trigonal Ta$_2$WCo$_9$ [P$\bar{3}$m1]; LDA; density of states within about 0.4 eV of the Fermi energy: 1.012 states/eV per atom
rhombohedral PbSc$_2$TiO$_6$ [R32]; LDA; mean atomic volume: 12.1 Å3/atom
normal spinel Fe$_2$TiO$_4$; PBE; mean atomic volume: 11.1 Å3/atom; vs expt.: volume = 11.14 Å³/atom (diffraction)
orthorhombic Ca$_3$ZnF$_8$ [Cmmm], (100) in-plane biaxial strain of -2.4%; PBE+U; m$_h$* (harmonic average over directions): 5.438 m₀
rhombohedral Ge$_2$BiSbTe$_5$ [R3m], strained +3% in shear between [11$\bar{2}$0] and [0001]; rev-vdW-DF2; avg. NN distance r$_{NN}$: 2.967 Å; shortest Te–neighbor distance in the first coordination shell: 2.837 Å; distance from Te to its farthest first-shell neighbor: 3.275 Å
tetragonal Ba$_2$ZrSnO$_6$ [P4/mmm], -1% strain applied along the [001] axis; HSE06@PBE; computed E$_g$^dir: 4.407 eV; vs expt.: unstrained BaZr0.5Sn0.5O3 (alloy, Pm-3m): band gap = 4.2 eV (UV-vis diffuse reflectance at room temperature)
rhombohedral Ga$_5$InN$_6$ [R3]; MACE-MPA-0 (machine-learned potential); mean atomic volume: 12.3 Å3/atom
tetragonal Cd$_2$TeSe [P$\bar{4}$m2], -4.5% biaxial strain in (001), no Poisson relaxation; PBEsol+D3(BJ); total energy per atom referenced to zero strain: 48.15 meV/atom; average in-plane stress (tensile positive): -6.248 GPa